BeZn2Se3 (Imm2), on the lattice of BeZn2S3 / TASK / calculated band gap 3.53 eV
SnSi₃CGe₃ (Amm2) / PBEsol / density of states within about 0.2 eV of the Fermi level 0.247 states/eV per atom
CaSrGaSi (Amm2) / r2SCAN / resistivity at 300 K 46.3 μΩ cm
ordered Mg₀.₇₅Zn₀.₂₅Se (P4̄3m) / GLLB-SC / calculated smallest direct gap 3.967 eV
Al₂HfO₅ (C2/c) / PBEsol / formation energy -3.16 eV/atom
cubic antiperovskite Sr3GeO (Pm-3m), on the lattice of Sr3SnO / r2SCAN+D3(BJ) / calculated smallest direct gap 0.196 eV
LaAgOSe (P4/nmm) / HSE06 / lowest optical phonon at the zone centre (negative if imaginary) 43.75 cm⁻¹
V₃Mo₂ (Fmmm) / r2SCAN / volume 14.1 Å³/atom
D03 Fe₃Ge / WC / density of states within about 0.2 eV of the Fermi level 0.862 states/eV per atom / mean Fermi velocity 2.911 10⁵ m/s / spin polarisation near the Fermi level -17.81 % / largest spin moment on one atom 2.560 μB [observed: Fe3Ge (Pm-3m): ordered moment 2.2 μB (for Fe, by magnetisation measurements)]
GeSiS₂Se₂ (C2) / r2SCAN / lattice constant a 8.146 Å / lattice constant b 9.110 Å / lattice constant c 5.667 Å / density 3.535 g/cm³ / mean distance to the nearest neighbour 2.201 Å / β of the conventional cell 133.8 °
PtN2 (Pa-3), +1.5% uniaxial strain along [001], other dimensions held / HSE06 / calculated band gap 2.26 eV
SrSnAs (Cmcm) / MS-B86bl (remark: doubtful) / density of states within about 0.2 eV of the Fermi level 0.356 states/eV per atom
TaNbV₂O₁₀ (Amm2) / r2SCAN (remark: without LO-TO splitting) / highest zone-center phonon 998 cm-1
AlBP₂ (R3m) / PET-OMat-S (machine-learned potential) / lowest optical phonon at the zone centre (negative if imaginary) 142.6 cm⁻¹ / mean lattice thermal conductivity at 300 K 61.96 W/(m K) / lattice thermal conductivity across the c axis at 300 K 59.22 W/(m K) / lattice thermal conductivity along the c axis at 300 K 67.44 W/(m K) / mean lattice thermal conductivity at 300 K with a single isotope of each element 62.70 W/(m K)
SrCo₂In₂ (I4/mmm) / HSE06 / density of states within about 0.2 eV of the Fermi level 0.493 states/eV per atom / elastic constant C11 55.22 GPa / elastic constant C12 109.4 GPa / elastic constant C13 61.08 GPa / elastic constant C33 118.2 GPa / elastic constant C44 41.37 GPa
ScLaPt₂Al₂ (P3̄m1), P = 8 GPa / BLYP / volume 19.8 Å³/atom